First-principles data

Q: What does GGA-PBEsol give for LiO3Cl in Pnma?
A: The static dielectric constant κ is 6.7.

Task: estimate the SevenNet-l3i5 (machine-learned potential) result for Ba2As2O5 in P21/c.
Answer: formation energy from the elements -2.06 eV atom⁻¹

Q: What does PBEsol+U give for Ba3HfTi2O9 in P4/mmm (remark: doubtful)?
A: The harmonic mean of the directional hole effective masses is 1.162 m₀.

Task: estimate the MACE-MPA-0 (machine-learned potential) result for V6NiSi in Pm-3.
Answer: bulk elastic modulus 164 GPa

Q: What does rev-vdW-DF2 give for NbWS4 in Cm (fixed NbWSe4 cell)?
A: The mean density of states in a window of roughly ±0.2 eV centred on E_F is 0.417 states/eV per atom.

Task: estimate the GGA-PBEsol result for AlB2-type lutetium diboride (biaxially strained by -1.5% in the (0001) plane).
Answer: mean atomic volume 10.7 Å^3/atom
Experimentally, unstrained LuB2 (P6/mmm) has a volume of 11.26 Å³/atom (diffraction).

Q: What does GGA-PBEsol give for Au3In3N2Bi2 in P4mm?
A: The mean atomic volume is 20.7 Å^3/atom.

Task: estimate the PET-OMat-S (machine-learned potential) result for PtS in P42/mmc.
Answer: mean atomic volume 19.0 Å^3/atom
In experiments on it, the volume is 18.36 Å³/atom (diffraction).